DFT (r2SCAN) gives HZnOF in Pnma (+3% shear strain between [100] and [010]) a frequency of the lowest Γ-point optical mode (negative values denote imaginary frequencies) of 70.47 cm⁻¹.
As measured, VPt (P4/mmm) has a volume of 14.08 Å³/atom (diffraction). DFT (r2SCAN) gives VPt in Pm-3m, cubic an atomic volume of 15.1 Å3/atom.
PBEsol+SOC gives Ba4FeCoO6 in C2/m, monoclinic a maximum local spin moment of 2.968 μB and a magnitude of the largest atomic orbital magnetic moment of 0.183 μB.
GW (G0W0 from HSE06) predicts that Ca2PF in Pmmn, orthorhombic (+1% (001) biaxial strain) has a computed smallest direct gap of 2.705 eV.
r2SCAN+D3(BJ)-ATM predicts that Y3CuSnS7 in P63, hexagonal has a computed smallest direct gap of 1.843 eV.
HISS predicts that CuAlF6 in R-3, rhombohedral has a computed band gap of 4.79 eV.
SevenNet-0 (machine-learned potential) predicts that NiZnAl in Pmmm, orthorhombic (remark: doubtful: it relaxed to a cell whose proportions differ from the given one's by over 8%) has an atomic volume of 15.1 Å3/atom.
DFT-PBEsol gives HfScCu in P4/nmm (on the lattice of HfTiCu) a computed band gap of 0.00 eV.
DFT-PBEsol predicts that TaPdSi in Pnma, orthorhombic has an atomic volume of 14.8 Å3/atom.
r2SCAN+rVV10 gives Cr3Cu2 in I4/mmm, tetragonal (at p = 4 GPa) (remark: doubtful) an atomic volume of 12.2 Å3/atom.
DFT (LDA) gives MgCdSe2 in P-4m2, tetragonal a MgSe–CdSe mixing energy (F-43m endmembers as reference) of 1.734 meV per atom.
PET-OMat-S (machine-learned potential) gives Sr2BN2I in R-3m (remark: without LO-TO splitting) a highest optical phonon frequency at Γ of 1712 cm⁻¹.
DFT (r2SCAN) predicts that PdPtSn4 in P4/mmm, tetragonal has an atomic volume of 22.8 Å3/atom.
DFT (r2SCAN) predicts that HfW in P4/nmm, tetragonal has an atomic volume of 18.7 Å3/atom.
MACE-MPA-0 (machine-learned potential) gives BeHg2ZnTe4 in R3m (-1.2% biaxial strain in the (10-10) plane) a frequency of the lowest Γ-point optical mode (negative values denote imaginary frequencies) of 20.08 cm⁻¹.
rSCAN gives InGeSb in P63mc a formation energy of 0.10 eV/atom.
hybrid DFT (HSE06) predicts that Ta2TiWC2 in P3m1 (remark: doubtful: it includes the strain energy of another functional's geometry) has a formation energy of -0.64 eV/atom.
DFT (r2SCAN) gives SrLaO4 in Cm, monoclinic (+2.25% (100) biaxial strain) a strain energy of 4.186 meV per atom and a half-trace of the in-plane stress tensor (compression negative) of 1.783 GPa.
MACE-MPA-0 (machine-learned potential) gives Ni3InSi2 in P6/mmm, hexagonal a C44 of 63.41 GPa, a ν_H of 0.277, a longitudinal sound velocity v_l (polycrystalline) of 5.948 km/s, a polycrystalline transverse sound velocity of 3.302 km/s and a θ_D from the mean sound velocity of 451.3 K.
r2SCAN+SOC predicts that InGa3Al2P2As4 in P1, triclinic (remark: doubtful: it includes the strain energy of another functional's geometry) has a Ga2AlPAs2–In2AlPAs2 mixing energy (Cm endmembers as reference) of 9.834 meV per atom.
rVV10 gives Pd2PtSn in P4/mmm, tetragonal (-1.5% (001) biaxial strain) an atomic volume of 16.8 Å3/atom.
hybrid DFT (HSE06) predicts that CaAgAs in F-43m, cubic has a computed band gap of 0.29 eV.
r2SCAN+rVV10 predicts that BaSrAg4Ge2Si2 in Amm2, orthorhombic has a formation energy of -0.33 eV/atom.
PET-MAD-S 1.6 (machine-learned potential) predicts that WMo3 in Immm, orthorhombic (keeping the TiMo3 lattice) (remark: without LO-TO splitting) has a highest optical phonon frequency at Γ of 226 cm⁻¹.